Simulation summary

Crystal & Space group & Case & Functional & Remark & Result & lab value \\
\hline
In$_2$GaTe$_2$S$_2$ & Pm & - & PBE+D3(BJ) & - & density of states within about 0.4 eV of the Fermi energy 0.275 states/eV per atom & - \\
monoclinic Nb6C5 & C2/m & -2.4% biaxial strain in the (001) plane & optB88-vdW & - & density of states within about 0.4 eV of the Fermi energy 0.327 states/eV per atom & - \\
δ-MoN & P63mc & - & PBE & - & density of states within about 0.4 eV of the Fermi energy 0.404 states/eV per atom & - \\
zirconium ditelluride & Cmce & - & r2SCAN+rVV10 & - & density of states within about 0.4 eV of the Fermi energy 0.236 states/eV per atom & - \\
Zr$_3$CN$_2$ & C2/m & C2/m order with 44% unlike pairs & PBE & - & density of states within about 0.4 eV of the Fermi energy 0.289 states/eV per atom & - \\
ordered TaTe$_{0.25}$Se$_{1.75}$ & P3m1 & - & PBE+D3(BJ) & - & density of states within about 0.4 eV of the Fermi energy 0.668 states/eV per atom & - \\
Ta3CN2 & Amm2 & +2.25% uniaxial strain along [010], other dimensions held & rev-vdW-DF2 & - & density of states within about 0.4 eV of the Fermi energy 0.235 states/eV per atom & - \\
WMoTe4 & P21/m & +2.4% biaxial strain in the (001) plane & r2SCAN & - & density of states within about 0.4 eV of the Fermi energy 0.323 states/eV per atom & - \\
ZnMn$_2$Se$_4$ & Fd$\bar{3}$m & -1% biaxial strain in the (001) plane & PBEsol & - & density of states within about 0.4 eV of the Fermi energy 0.567 states/eV per atom; spin polarisation near the Fermi level 14.62 %; largest single-site spin moment (m$_{max}$) 3.500 Bohr magnetons; strain energy 0.597 meV atom⁻¹; average in-plane stress (σ$_{xx}$ + σ$_{yy}$)/2 (tensile > 0) -0.532 GPa & - \\
ZrMo3S8 & Pmm2 & -2.4% biaxial strain in the (010) plane & rev-vdW-DF2 & doubtful: the average over energy may be far from the value at the Fermi level itself, and can even change the other way & density of states within about 0.4 eV of the Fermi energy 0.312 states/eV per atom & - \\
Ti3CoSi8 & Pm-3m & - & PBEsol & - & density of states within about 0.4 eV of the Fermi energy 0.641 states/eV per atom; modulus of rigidity (Hill average) 30.41 GPa; Young's modulus (Voigt–Reuss–Hill average) 83.37 GPa; c$_{11}$ 130.0 GPa; c$_{12}$ 96.08 GPa; c$_{44}$ 44.95 GPa & - \\
TaMo$_3$S$_6$Se$_2$ & Imm2 & +2% uniaxial strain along [100] & r2SCAN+D3(BJ) & doubtful & density of states within about 0.4 eV of the Fermi energy 0.222 states/eV per atom & - \\
Ag$_3$CdNiSe$_4$ & P$\bar{4}$3m & spins alternating (110) planes & PBE & - & density of states within about 0.4 eV of the Fermi energy 0.744 states/eV per atom; largest single-site spin moment (m$_{max}$) 0.622 Bohr magnetons & - \\
SnSi$_7$C$_4$Ge$_4$ & P3m1 & -1.6% biaxial strain in the (0001) plane & PBE & - & density of states within about 0.4 eV of the Fermi energy 0.173 states/eV per atom & - \\
LaYRu$_6$Sn$_4$ & P6/mmm & - & r2SCAN & - & density of states within about 0.4 eV of the Fermi energy 0.848 states/eV per atom; spin polarisation near the Fermi level -25.37 %; largest single-site spin moment (m$_{max}$) 0.616 Bohr magnetons & - \\
WRu & Imma & - & LDA+SOC & - & density of states within about 0.4 eV of the Fermi energy 0.861 states/eV per atom & - \\
CdS & P-6m2 & - & PBE+D3(BJ) & - & density of states within about 0.4 eV of the Fermi energy 0.177 states/eV per atom; total energy per atom referenced to the zinc-blende (B3) structure 267.4 meV atom⁻¹ & - \\
HfZrNi$_2$Al$_2$ & Amm2 & +2% biaxial strain in the (001) plane, other dimensions held & PBEsol & - & density of states within about 0.4 eV of the Fermi energy 0.541 states/eV per atom; strain energy 12.54 meV atom⁻¹; average in-plane stress (σ$_{xx}$ + σ$_{yy}$)/2 (tensile > 0) 6.266 GPa & - \\
ordered Si$_{3.5}$Ge$_{1.5}$C$_2$ & Imm2 & +1.5% biaxial strain in the (001) plane & PBEsol & - & density of states within about 0.4 eV of the Fermi energy 0.149 states/eV per atom; strain energy 4.295 meV atom⁻¹; average in-plane stress (σ$_{xx}$ + σ$_{yy}$)/2 (tensile > 0) 3.215 GPa & - \\
W2MoO9 & P4/mmm & at 1.5 GPa & PBE & doubtful & density of states within about 0.4 eV of the Fermi energy 0.102 states/eV per atom & - \\
pyrite-type platinum dibismuthide & - & - & LDA & - & density of states within about 0.4 eV of the Fermi energy 0.385 states/eV per atom & - \\
CoNb3S6 & P6322 & -1.5% biaxial strain in the (0001) plane & GFN1-xTB (tight binding) & - & density of states within about 0.4 eV of the Fermi energy 0.769 states/eV per atom; strain energy 2.469 meV atom⁻¹; average in-plane stress (σ$_{xx}$ + σ$_{yy}$)/2 (tensile > 0) -2.130 GPa & - \\
Co$_5$Pd$_3$Pb$_2$Ge$_2$ & Pmm2 & at 4.5 GPa & r2SCAN & - & density of states within about 0.4 eV of the Fermi energy 0.600 states/eV per atom; spin polarisation near the Fermi level -40.43 %; largest single-site spin moment (m$_{max}$) 1.671 Bohr magnetons & - \\
MoAl$_{12}$ & Im$\bar{3}$ & - & PBE & - & density of states within about 0.4 eV of the Fermi energy 0.326 states/eV per atom & - \\
CoPd$_3$Cu$_2$Sn$_6$ & P$\bar{3}$m1 & on the lattice of CoAu3Cu2Sn6 & r2SCAN & - & density of states within about 0.4 eV of the Fermi energy 0.518 states/eV per atom & - \\
Ta$_4$Nb$_3$C$_7$ & R$\bar{3}$m & - & PBEsol & - & density of states within about 0.4 eV of the Fermi energy 0.334 states/eV per atom & - \\
ReTeMoO9 & Amm2 & - & AM05 & doubtful & density of states within about 0.4 eV of the Fermi energy 0.065 states/eV per atom & - \\
orthorhombic perovskite lanthanum manganite & - & -1.6% biaxial strain in the (001) plane & PBEsol & - & density of states within about 0.4 eV of the Fermi energy 0.246 states/eV per atom; spin polarisation near the Fermi level -10.91 %; largest single-site spin moment (m$_{max}$) 2.984 Bohr magnetons; strain energy 3.754 meV atom⁻¹; average in-plane stress (σ$_{xx}$ + σ$_{yy}$)/2 (tensile > 0) -3.077 GPa & unstrained LaMnO3 (Pnma): ordered moment = 3.7 μB (for Mn) \\
FePdPt2 & Pmmm & +1.5% shear strain between [010] and [100] & PBEsol & - & density of states within about 0.4 eV of the Fermi energy 1.006 states/eV per atom; largest single-site spin moment (m$_{max}$) 3.222 Bohr magnetons; strain energy 1.198 meV atom⁻¹; shear stress τ 1.812 GPa & - \\
Ba$_3$LaTaAl$_3$O$_{12}$ & Amm2 & - & PW91 & - & density of states within about 0.4 eV of the Fermi energy 0.274 states/eV per atom & - \\
vanadium sesquioxide & Ia$\bar{3}$ & - & r2SCAN & - & density of states within about 0.4 eV of the Fermi energy 0.511 states/eV per atom; spin polarisation near the Fermi level 99.99 %; largest single-site spin moment (m$_{max}$) 1.619 Bohr magnetons & ordered moment = 0.71 μB (cubic bixbyite, for V, 4 K, neutron powder diffraction) \\
Si$_8$C$_3$Ge$_5$ & Cm & +2.4% biaxial strain in the (001) plane, other dimensions held & PBE+D3(BJ) & - & density of states within about 0.4 eV of the Fermi energy 0.142 states/eV per atom & - \\